Computed values

| formula | space group | case | expt. | functional | V/N [Å³/atom] |
|---|---|---|---|---|---|
| B2 YZn | - | - | volume 22.56 Å³/atom (diffraction) | PBEsol | 21.8 |
| ordered In0.5Al0.5N | P3m1 | - | - | PET-MAD-S 1.6+D3(BJ) (machine-learned potential) | 12.8 |
| rock-salt SrS | Fm-3m | - | volume 27.14 Å³/atom (diffraction) | LDA | 25.7 |
| cubic BP | - | - | volume 11.77 Å³/atom (diffraction) | r2SCAN | 11.6 |
| β-MoSi2 | P6422 | - | MoSi2 (I4/mmm): volume 13.42 Å³/atom (diffraction) | PBEsol | 13.2 |
| CdSnSeTe | P3m1 | - | - | PET-OMAD-S (machine-learned potential) | 32.9 |
| GaBP2 | P3m1 | (0001) in-plane biaxial strain of +1% | - | PBEsol | 15.8 |
| WRuN | P4/nmm | - | - | PBEsol | 11.4 |
| AlBNAs | R3m | - | - | PBEsol | 12.3 |
| B1 BaO | - | - | - | PBEsol | 20.7 |
| tetragonal LaC2 | - | (001) in-plane biaxial strain of +1.2% | unstrained LaC2 (I4/mmm): volume 16.95 Å³/atom (diffraction) | r2SCAN | 17.5 |
| LaB6 | Pm-3m | - | volume 10.26 Å³/atom (diffraction) | r2SCAN | 10.2 |
| L12 ScPt3 | Pm-3m | - | volume 15.50 Å³/atom (diffraction) | LDA | 15.2 |
| tetragonal PbTiO3 | P4mm | at 12 GPa | PbTiO3 (P4mm) at ambient pressure: volume 12.62 Å³/atom (298 K, diffraction) | PBEsol | 11.5 |
| Hg2ZnS3 | P3m1 | - | - | PBEsol | 23.3 |
| PtAl4 | I4/mmm | - | - | PBE | 15.8 |
| rock-salt NbC | Fm-3m | +3% biaxial strain in the (001) plane | unstrained NbC (Fm-3m): volume 11.16 Å³/atom (diffraction) | MEAM (force field) | 12.3 |
| epsilon-ZrH2 | I4/mmm | - | volume 9.09 Å³/atom (diffraction) | PBEsol | 8.9 |
| α-Ti | - | - | volume 17.64 Å³/atom (diffraction) | r2SCAN | 17.3 |
| MgSiN2 | R-3m | - | - | PET-OMat-S (machine-learned potential) | 8.6 |
| ScLiGe | P63mc | - | - | r2SCAN | 17.1 |
| Heusler LiPd2Ge | - | - | - | PBE | 14.3 |
| MgAg2Al | Fm-3m | - | - | PET-OMAD-S (machine-learned potential) | 16.6 |
| BaCuSF | P4/nmm | - | - | LDA+U | 17.9 |
| CsCl-type YCu | - | - | - | PET-OMat-S (machine-learned potential) | 20.9 |
| Ti4CN3 | P4/mmm | - | - | PET-OMAD-S (machine-learned potential) | 9.4 |
| Sn | Cmce | - | Sn (I41/amd): volume 27.06 Å³/atom (298 K, diffraction) | WC | 30.3 |
| V | Im-3m | +0.5% uniaxial strain along [001] | unstrained V (Im-3m): volume 13.85 Å³/atom (300 K, diffraction) | r2SCAN | 13.3 |
| D022 TaAl3 | - | - | volume 15.75 Å³/atom (293 K, diffraction) | PBE | 15.9 |
| α-MgH2 | P42/mnm | - | volume 10.27 Å³/atom (diffraction) | PET-OMAD-S (machine-learned potential) | 10.0 |
| CdCN2 | R-3m | - | volume 13.10 Å³/atom (diffraction) | BLYP | 14.3 |
| β-HgS | F-43m | at 2 GPa | HgS (F-43m) at ambient pressure: volume 25.05 Å³/atom (diffraction) | Stillinger-Weber (force field) | 24.4 |